Ba3In2O5Cl2 (I4/mmm): calculated and measured properties

### Lattice constant a
| source | value | notes |
|---|---|---|
| GGA-PBEsol | 4.234 Å | calculated |
| r²SCAN | 4.254 Å | calculated |
| experiment | 4.236 Å | diffraction |
| experiment | 4.236 Å | - |

### Lattice constant c
| source | value | notes |
|---|---|---|
| GGA-PBEsol | 24.78 Å | calculated |
| r²SCAN | 25.12 Å | calculated |
| experiment | 24.929 Å | diffraction |

### Volume
| source | value | notes |
|---|---|---|
| PW91 | 19.69 Å³/atom | calculated |
| r2SCAN+rVV10 | 18.64 Å³/atom | calculated |
| r2SCANh | 18.82 Å³/atom | calculated |
| AFQMC on the volume (with the RPA's size correction) | 18.64 Å³/atom | calculated |
| GGA-PBEsol | 18.51 Å³/atom | calculated |
| r²SCAN | 18.95 Å³/atom | calculated |
| PET-OMAD-S (machine-learned potential) | 18.62 Å³/atom | calculated |
| GGA-PBE | 19.52 Å³/atom | calculated |
| experiment | 18.64 Å³/atom | diffraction |